DFT results

Compound, Symmetry, System, Method, Result, experimental value
Bi2Se2S, Pnma, -, G0W0@r2SCAN (with r2SCAN's spin-orbit coupling added), calculated minimum direct band gap (G0W0+SOC) 1.05 eV; lowest direct bandgap relative to the fundamental bandgap (one-shot GW with spin-orbit interaction) 0.06 eV, -
Y2AgSe, Cmcm, (010) face, "BEEF-vdW, on RPBE's structures", CO adsorption energy (BEEF-vdW) -0.67 eV, -
Ir2AsO6, C2/m, -, DFT-PBEsol, density 9.55 g/cm³; energy relative to the most stable decomposition products 210 meV/atom; electronic DOS g(E_F) 0.30 per eV per atom, -
orthorhombic CaFeO3, -, (121) face, DFT (r2SCAN), γ_surf 1.0 J/m², -
AgIn(SeO4)2, C2/m, (001) face, DFT (r2SCAN), ionisation energy 6.1 eV, -
MgAl(HPO4)(PO4)·2H2O, P21, -, hybrid DFT (HSE06), calculated minimum vertical gap between the valence and conduction bands 7.36 eV, -
L21 Co2MnGa, -, -, DFT (r2SCAN), ΔH_f -0.2 eV/atom, "formation enthalpy -120 kJ/mol (powder, 298 K, high-temperature direct synthesis calorimetry)"
Bi2MgTiO6, R3, (01-12) face, r2SCAN+rVV10, γ_surf 0.9 J/m², -
Al2Te3, R-3c, -, r2SCAN+rVV10, ΔH_f -0.4 eV/atom, "Al2Te3 (phase not stated): formation enthalpy -78 kcal/mol, or -0.676 eV/atom (298 K, combustion microbomb calorimetry)"
CaSbS2Br, Pnma, -, r2SCAN+rVV10, cell volume per atom 26 A^3/atom, -
Sn7MoO16, C2, -, r2SCANh, calculated E_gap 1.2 eV, -
YSBr, Pmmn, -, DD-r2SCANH with spin-orbit coupling, E_g^dir − E_g (DD-r2SCANH) 0.00 eV, -
orthorhombic SrSnO3, Pnma, -, DFT (r2SCAN), ion-clamped dielectric constant (r²SCAN) 3.98, -
Sc3Rh2In3, P-62m, -, DFT (r2SCAN), bulk modulus K 100 GPa, -
RhAsS, P213, -, DFT (r2SCAN), density 7.11 g/cm³; energy relative to the most stable decomposition products 7 meV/atom; cohesive energy 4.48 eV/atom, "RhAsS (pyrite-type derivative): density 7.22 g/cm³ (298 K, X-ray density)"
NiHfTe2, Cmce, -, r2SCAN+rVV10, calculated E_gap 0.0 eV, -